DFT results

Within DFT-PBEsol, the (001) facet of α-cristobalite SiO2 (space group P41212, #92) (10.6 Å film) is found to have a calculated minimum direct band gap of 3.713 eV. In experiments on bulk SiO2 (P42/mnm), the optical gap is 8.75 eV (single crystal, 290 K, optical absorption threshold). loellingite FeAs2 was studied in r2SCAN+rVV10, where its calculated minimum direct band gap equals 0.667 eV.